First-principles data

Task: estimate the TASK result for Cs1 K1 Pb1 Zn1 [Ama2].
Answer: calculated energy band gap 1.2 eV

Q: What does PBEsol give for Ac1 Ba2 I2 La1 O4 [Pm] (Amm2 order with 71% unlike pairs)?
A: The V/N is 26 A^3/atom.

Q: What does mBJ give for carbon diselenide [Pa-3] (at 3 GPa) (remark: doubtful)?
A: The electron effective mass m* is 1.83 m_0.

Q: What does HSE06 give for Pt4Ni3Sn [I4/mmm] (spins ferromagnetic)?
A: The magnetic moment per atom is 0.5 μB per atom.

In the lab, Na2CuF4 (P21/c) shows a volume of 12.26 Å³/atom (diffraction).
Q: What does PBEsol give for Na2CuF4 [P21/c]?
A: The V/N is 12 A^3/atom.

Q: What does B3LYP give for Ag3 F1 O4 S1 [P-43m]?
A: The calculated energy band gap is 2.9 eV.

Task: estimate the PBEsol result for Nb2TiSiC4 [P3m1].
Answer: enthalpy of formation 0.0 eV per atom

Task: estimate the PBEsol result for C4 Fe1 Hg1 N4 S4 [I-4].
Answer: calculated energy band gap 0.0 eV